Crystal & Symmetry & Case & Functional & Remark & Formation energy per atom [eV per atom] & experiment \\
\hline
YNbO4 (yttrium orthoniobate) & Cmmm & - & r²SCAN & doubtful: it includes the strain energy of another functional's geometry & -3.2 & - \\
ReWSe2Te2 & P-6m2 & - & PBE & doubtful: it includes the strain energy of another functional's geometry & -0.1 & - \\
GeBiSbTe4 & I-4m2 & - & PBEsol+SOC & doubtful: it includes the strain energy of another functional's geometry & 0.0 & - \\
In5N2Sb2As & C2 & - & WC & doubtful: it includes the strain energy of another functional's geometry & 0.1 & - \\
AlB5N6 & P3m1 & - & PET-MAD-S 1.6 (machine-learned potential) & doubtful: it includes the strain energy of another functional's geometry & -1.0 & - \\
PbGe2Si7 & R3m & - & revPBE & doubtful: it includes the strain energy of another functional's geometry & 0.2 & - \\
Ba2BiVO6 & I4/m & - & LAK & doubtful: it includes the strain energy of another functional's geometry & -2.5 & - \\
HfSSe & P3m1 & - & LDA & - & -1.6 & - \\
GeSi3O8 & Cmmm & - & SevenNet-0+D3(BJ) (machine-learned potential) & - & -2.5 & - \\
6H-carborundum & - & initially P63mc & SevenNet-l3i5 (machine-learned potential) & - & -0.3 & formation enthalpy -65.2 kJ/mol (6H, 298 K) \\
Al3GaO6 & R-3 & R-3 order with 29% unlike pairs & PBE+D3(BJ) & doubtful: it includes the strain energy of another functional's geometry & -2.7 & - \\
cubic perovskite lead(II) zirconate & - & - & r²SCAN & - & -2.7 & - \\
Ti4Mn2Ag3O13 & C2/m & - & PBE+U & - & -2.4 & - \\
Ni4GaAl7 & R3m & - & MACE-MPA-0 (machine-learned potential) & - & -0.4 & - \\
Pb3Ge2Te5 & R-3m & - & PET-OMat-S (machine-learned potential) & - & -0.3 & - \\
NiCuIn & P3m1 & - & PBE & - & 0.0 & - \\
CdHgZn6S8 & P3m1 & - & PET-MAD-S 1.6 (machine-learned potential) & - & -0.9 & - \\
Ti5HfCN5 & Cm & - & BLYP & doubtful: it includes the strain energy of another functional's geometry & -1.8 & - \\
M-yttrium orthotantalate & C2/c & - & PBE & - & -3.3 & formation enthalpy -2067 kJ/mol (powder, 298 K, oxide melt solution calorimetry) \\
Sr2HfZrO6 & P4/mmm & - & LDA & doubtful: it includes the strain energy of another functional's geometry & -3.7 & - \\
Li3NbTe3S & R3m & - & SevenNet-l3i5 (machine-learned potential) & - & -0.8 & - \\
alpha′-NaV2O5 & - & - & PBEsol & - & -2.4 & - \\
Hf5TiN6 & P4/mmm & - & PBEsol & - & -2.0 & - \\
Rb2KTaO8 & I-42m & - & r²SCAN & - & -1.6 & - \\
YLaSb2Te2 & P4mm & - & r²SCAN & doubtful: it includes the strain energy of another functional's geometry & -1.4 & - \\
Fe9Co5Ni2 & P4/mmm & - & PET-OMat-S (machine-learned potential) & - & 0.0 & - \\
TaSi & Cmmm & - & LDA & - & -0.3 & - \\
HgCdSeTe & R3m & - & PBE & - & -0.3 & - \\
In2GaAs3 & Imm2 & - & PBEsol & - & -0.2 & - \\
NaMg4LaAs4 & P2/m & - & PBEsol & - & -0.8 & - \\
NaSnSb & P4/nmm & - & PET-OMat-S (machine-learned potential) & - & -0.1 & - \\
SiGe9 & Imm2 & - & PET-OMat-S (machine-learned potential) & - & 0.0 & - \\